Task: estimate the WC result for MoWO6 in P4mm, no. 99 (remark: doubtful: it includes the strain energy of another functional's geometry).
Answer: energy of mixing ΔE_mix (reference states: WO3 and MoO3, both in space group P4/nmm) 2.422 meV atom⁻¹

Q: What does hybrid DFT (HSE06) give for the (001) surface plane of beta-Ga2O3 (d_slab = 22.3 Å)?
A: The conduction band minimum below the vacuum level is 4.85 eV.
Experiment gives Ga2O3 (C2/m) an electron affinity of 4 eV.

Task: estimate the DFT-PBEsol result for Sb(Ge) in Ge3N4 in I-43d, no. 220 (1 in every 12 substituted) (remark: doubtful).
Answer: total spin magnetic moment of the cell 0.478 μ_B and largest atomic spin magnetic moment 0.053 μ_B

Task: estimate the optB86b-vdW result for Cd3ZnS3Se in Ima2, no. 46.
Answer: calculated widest band gap in the vicinity of the Fermi level 0.938 eV and calculated energy gap between occupied and unoccupied states 0.938 eV

Task: estimate the DFT-PBE result for neutral Nb(Ta) (site 1 of 2) in Ta3NbN4 in Cmm2, no. 35 (32-atom cell, μ_i = μ_i(pure element)).
Answer: E_form -0.02 eV

Q: What does DFT (LDA) give for PdAs2 in Pa-3?
A: The near-Fermi-level density of states (DOS, window half-width ≈ 0.4 eV) is 0.223 states/eV per atom.

Task: estimate the rev-vdW-DF2 result for CrCl3 in P3212, no. 153.
Answer: total magnetic moment per atom 0.75 μB/atom
Experiment gives CrCl3 (rhombohedral low-temperature phase, R-3) a saturation moment per atom of 0.75 μB (in a saturating field, 2 K, magnetization).

Task: estimate the DFT-PBEsol result for neutral V(Y) in Y2Ru3Co in R-3m, no. 166 (24-atom host supercell).
Answer: average displacement of first-nearest-neighbor atoms away from the defect site -0.046 Å and largest displacement of a host atom 0.339 Å

Task: estimate the PBEsol+U result for Bi(Ge) in ilmenite-type MnGeO3 (1 in every 8 substituted).
Answer: total spin magnetic moment of the cell 1 μ_B and largest atomic spin magnetic moment 4.599 μ_B

Q: What does optB88-vdW give for Ag5CuSn6 in R-3, no. 148?
A: The near-Fermi-level density of states (DOS, window half-width ≈ 0.4 eV) is 0.383 states/eV per atom.

Task: estimate the DFT (r2SCAN) result for the (001) surface plane of S phase (MgCuAl2) (d_slab = 10.6 Å).
Answer: electron work function 4.29 eV

Task: estimate the HSE06@PBE result for an ultrathin sheet of SnGeS2 in Pmc21, no. 26 (2-layer).
Answer: calculated VBM–CBM gap 1.63 eV

Q: What does DFT-PBE give for NbReSi4 in C2/m, no. 12?
A: The near-Fermi-level density of states (DOS, window half-width ≈ 0.4 eV) is 0.207 states/eV per atom.

Q: What does DFT-PBEsol give for CuAu2 in C2/c, no. 15?
A: The average volume per atom is 15.5 Å^3/atom.

Task: estimate the DFT-PBE result for β-Si3N4 in P63/m.
Answer: calculated widest band gap in the vicinity of the Fermi level 4.306 eV and calculated energy gap between occupied and unoccupied states 4.306 eV
Experiment gives Si3N4 (amorphous) a band gap of 5.0 eV (stoichiometric).

Task: estimate the HSE06@PBE result for N substituting for O in rutile GeO2 in P42/mnm (1 in 16).
Answer: calculated widest band gap in the vicinity of the Fermi level 2.858 eV, calculated energy gap between occupied and unoccupied states 2.858 eV, total spin magnetic moment of the cell 1 μ_B and largest atomic spin magnetic moment 0.303 μ_B
Experimentally, undoped GeO2 (rutile, P42/mnm) has a band gap of 4.68 eV (10 K, optical absorption).

Task: estimate the DFT (r2SCAN) result for an ultrathin sheet of Al4TeSeS2.
Answer: calculated VBM–CBM gap 1.74 eV

Task: estimate the DFT-PBEsol result for LaYP2O8 in I-4m2, no. 119.
Answer: ρ 4.535 g cm⁻³, avg. NN distance r_NN 1.690 Å, a-axis length 7.056 Å, c lattice constant 6.144 Å, average bond length from Y to its 8 closest atoms 2.383 Å and average bond length from La to its 8 closest atoms 2.437 Å

Q: What does DFT-PBEsol give for As substituting for Ge (site 2 of 3) in Si5C2Ge3 in Cm (1 in 9)?
A: The substitution energy E_sub is -0.08 eV.

Q: What does SevenNet-l3i5 (machine-learned potential) give for neutral V(La) in LaPb3 in P4/mmm, no. 123 (+1% biaxial (001) strain, 32-atom supercell, La-rich conditions)?
A: The E_form is 2.32 eV.

Q: What does revPBE give for Ni6CuIn5 in Pmm2 (remark: doubtful: it includes the strain energy of another functional's geometry)?
A: The ΔE_f is -0.10 eV/atom.

Q: What does optB88-vdW give for Sn5PbCd2Se2Te6 in Fmmm, no. 69 (remark: doubtful: it includes the strain energy of another functional's geometry)?
A: The ΔE_f is -0.34 eV/atom.

Task: estimate the DFT-PBEsol result for the (11-20) surface plane of InGa2As3 in P3m1, no. 156 (d_slab = 4.1 Å).
Answer: calculated VBM–CBM gap 1.54 eV

Task: estimate the PBEsol+D3(BJ) result for Cd10SSe9 in P1, no. 1.
Answer: calculated widest band gap in the vicinity of the Fermi level 0.472 eV and calculated energy gap between occupied and unoccupied states 0.472 eV

Q: What does PET-OMat-S+D3(BJ) (machine-learned potential) give for Hf3S5Se in R3, no. 146?
A: The incompressibility is 38 GPa.

Q: What does DFT-PBEsol give for N substituting for O (next to 4 Mg and 2 Zn) in Mg6CrZnO8 in P4/mmm (1 in 16)?
A: The near-Fermi-level density of states (DOS, window half-width ≈ 0.4 eV) is 0.041 states/eV per atom, the spin polarization near the Fermi level is 95.34 %, the total spin magnetic moment of the cell is 7 μ_B and the largest atomic spin magnetic moment is 2.711 μ_B.

Task: estimate the revPBE result for the (110) surface of CsCl-type SiRu in Pm-3m (4.1 Å film).
Answer: near-Fermi-level density of states (DOS, window half-width ≈ 0.2 eV) 0.740 states/eV per atom

Task: estimate the MACE-MPA-0 (machine-learned potential) result for scheelite ZrGeO4.
Answer: average volume per atom 10.9 Å^3/atom
Measurements on it find a volume of 10.41 Å³/atom (diffraction).

Q: What does DFT-PBE give for the (11-20) surface of CdHgSSe in P3m1 (6.3 Å film) (remark: doubtful: it includes the strain energy of another functional's geometry)?
A: The surface energy is 0.19 J/m².

Q: What does RPBE give for the (010) surface plane of GaNbO4 in Cmmm, no. 65 (d_slab = 13.4 Å)?
A: The calculated VBM–CBM gap is 1.86 eV.

Task: estimate the DFT (r2SCAN) result for an ultrathin sheet of Si3H.
Answer: conduction band minimum below the vacuum level 3.63 eV

Task: estimate the DFT-PBEsol result for Hg2Mg5ZnS4Se4 in Imm2, no. 44.
Answer: effective mass of electrons 0.14 mₑ